- Cr2TaC (Cmmm): r2SCAN meta-GGA energy of formation 0.0 eV/atom
- C4H4N8 (P21/c): r2SCAN+D3(BJ) (remark: without LO-TO splitting) top optical phonon 3307 cm-1
- Zn2Ge2PAs3 (P1): DFT (PBEsol) computed band gap 0.0 eV
- Sc2KRbP2O (I4mm): DFT (PBEsol) density of states within about 0.2 eV of the Fermi level 0.204 states/eV per atom
- Cr2FeScO6 (R3): DFT (PBEsol) (remark: not the ground state) volume 10 Å³/atom
- PbCuF6 (P-3): v2-sregTM computed band gap 0.0 eV
- ZnCuAs (P63mc), (11-20) plane strained biaxially by -3%: r2SCAN meta-GGA density of states within about 0.2 eV of the Fermi level 0.048 states/eV per atom, energy relative to the unstrained cell 14.92 meV/atom, mean in-plane stress, positive in tension -4.654 GPa
- Pb2GeCdTe4 (Cmmm): DFT-LDA energy of formation -0.2 eV/atom
- AlNiCo2 (P4/mmm): HSEsol net moment 0.8 μB/atom
- Cd4Sn2Se3Te3 (Cm): DFT (PBEsol) volume 31 Å³/atom
- Co6BSiGe (P-6), nonmagnetic calculation: WC (remark: doubtful: it includes the strain energy of another functional's geometry) energy relative to the ferromagnetic start 32.64 meV per Co atom
- In3Ra2BaSi3H3 (R3): LAK hole mass (harmonic mean over directions) 0.150 m_e
- K2RuO2F4 (C2/m): MACE-MPA-0 (machine-learned potential) shear modulus (Hill average) 14.43 GPa, Young's modulus (Hill average) 36.10 GPa, Poisson's ratio (Hill average) 0.251, longitudinal speed of sound in a polycrystal 3.649 km/s, transverse speed of sound in a polycrystal 2.104 km/s, elastic Debye temperature 274.5 K
- LN-type SnZnO3: HSE06 hybrid DFT volume 11 Å³/atom
- C12H14N4O6Zn (P-1), at 2 GPa: r2SCAN+D3(BJ) volume 8 Å³/atom; vs experimental value: C12H14N4O6Zn (P-1) at ambient pressure: volume 9.92 Å³/atom (293 K, diffraction)
- SnZrSe2S2 (P-4), at 6 GPa: rSCAN mean electron mass 0.51 m_e